{"formula": "MgHg₂ZnTe₄", "sg": "P3m1", "case": "shear strain of +2.25% between the [11-20] and [0001] directions", "xc": "DFT (r2SCAN)", "strain energy per atom [meV/atom]": 0.656, "shear stress τ [GPa]": 0.281}
{"formula": "YAlWS₆", "sg": "P312", "xc": "PET-MAD-S 1.6 (machine-learned potential)", "volume [Å3/atom]": 21.5}
{"formula": "YTlGeCl₆", "sg": "P312", "xc": "DFT (PBEsol)", "second-order elastic constant C13 [GPa]": 12.63, "second-order elastic constant C33 [GPa]": 14.69, "second-order elastic constant C44 [GPa]": 7.47, "ν (Hill average)": 0.349, "longitudinal sound speed in the polycrystalline material [km/s]": 2.672, "speed of sound (shear waves, polycrystal) [km/s]": 1.288}
{"formula": "LaEr2Ga", "sg": "P4/mmm", "xc": "DFT (r2SCAN)", "net magnetization [μB/atom]": 1.40}
{"formula": "Sc₂InAl₂N₅", "sg": "R-3m", "xc": "DFT (r2SCAN)", "directionally averaged hole effective mass (harmonic mean) [m_e]": 0.634}
{"formula": "Si2Se3S", "sg": "Fmm2", "xc": "PET-OMAD-S (machine-learned potential)", "remark": "without LO-TO splitting", "highest optical phonon frequency at Γ [cm⁻¹]": 274}
{"formula": "CdHg₄Zn₃S₈", "sg": "R3m", "xc": "DFT (PBEsol)", "remark": "without LO-TO splitting", "highest optical phonon frequency at Γ [cm⁻¹]": 330}
{"formula": "SrRu₂GeAs", "sg": "I4mm", "case": "under biaxial strain of +3% in the (001) plane, other dimensions fixed", "xc": "DFT (PBEsol)", "N(E) within ~0.2 eV of EF [states/eV per atom]": 0.487, "strain energy per atom [meV/atom]": 28.24, "mean in-plane stress σ∥ (positive = tensile) [GPa]": 7.654}
{"formula": "Pt3Rh", "sg": "Pm-3m", "case": "at 4 GPa", "xc": "MS0", "volume [Å3/atom]": 14.2}
{"formula": "SrAg3Al2", "sg": "P6/mmm", "xc": "hybrid DFT (HSE06)", "highest phonon frequency at q = 0 for the cell used in the calculation [cm⁻¹]": 278.3}
{"formula": "Ba₂AgCu", "sg": "R3m", "case": "under biaxial strain of -3% in the (11-20) plane", "xc": "PBEsol+D3(BJ)", "N(E) within ~0.2 eV of EF [states/eV per atom]": 0.679, "⟨vF⟩ [10⁵ m/s]": 3.697}
{"formula": "CdGa₄As₄Te", "sg": "R3m", "xc": "PET-OMat-S+D3(BJ) (machine-learned potential)", "bulk elastic modulus [GPa]": 58}
{"formula": "polonium dioxide", "sg": "Fm-3m", "case": "under biaxial strain of +1% in the (001) plane", "xc": "SOGGA", "volume [Å3/atom]": 13.5, "experimental value": "unstrained PoO2 (Fm-3m): volume 14.93 Å³/atom (diffraction)"}
{"formula": "Li2S", "sg": "Pnma", "case": "-1% biaxial strain in the (100) plane", "xc": "DD-r²SCANH", "calculated direct band gap [eV]": 6.209}
{"formula": "Sc2RuCd2", "sg": "I4/mmm", "case": "on the lattice of Sc2RuZn2", "xc": "hybrid DFT (HSE06)", "lowest Γ-point phonon frequency excluding acoustic modes (imaginary reported as negative) [cm⁻¹]": 117.9}
{"formula": "WTi₃N₄", "sg": "Cmm2", "case": "cell parameters taken from WMo₃N₄", "xc": "DFT (r2SCAN)", "remark": "doubtful", "total EPC strength λ": 0.385, "electronic MFP λe (T = 300 K) [nm]": 3.537}
{"formula": "RbKMg₂Sb₂", "sg": "P4mm", "xc": "vdW-DF2", "formation energy [eV per atom]": -0.65}
{"formula": "CdSb₂", "sg": "P4₃2₁2", "xc": "hybrid DFT (HSE06)", "remark": "without LO-TO splitting", "highest optical phonon frequency at Γ [cm⁻¹]": 188}
{"formula": "Mg₂Cd₃S₂Se₃", "sg": "R3m", "xc": "DFT (PBEsol)", "remark": "doubtful", "average electronic part of the relative permittivity": 6.032, "orientationally averaged refractive index in the long-wavelength limit": 2.456}
{"formula": "Sn₃Ge₂Si₃", "sg": "P3m1", "case": "at 2 GPa", "xc": "hybrid DFT (HSE06)", "volume [Å3/atom]": 25.2}
{"formula": "CoSr2I6", "sg": "C2/m", "xc": "rVV10", "lowest Γ-point phonon frequency excluding acoustic modes (imaginary reported as negative) [cm⁻¹]": 28.06}
{"formula": "LaMnSi", "sg": "P4/nmm", "xc": "DFT (r2SCAN)", "remark": "doubtful: it relaxed to a cell whose proportions differ from the given one's by over 8%", "formation energy [eV per atom]": -0.57}
{"formula": "Pt2CoAl3", "sg": "P4/mmm", "xc": "vdW-DF3-opt1", "volume [Å3/atom]": 13.3}
{"formula": "Mg₃PI₃", "sg": "Pm", "xc": "hybrid DFT (HSE06)", "calculated direct band gap [eV]": 3.256}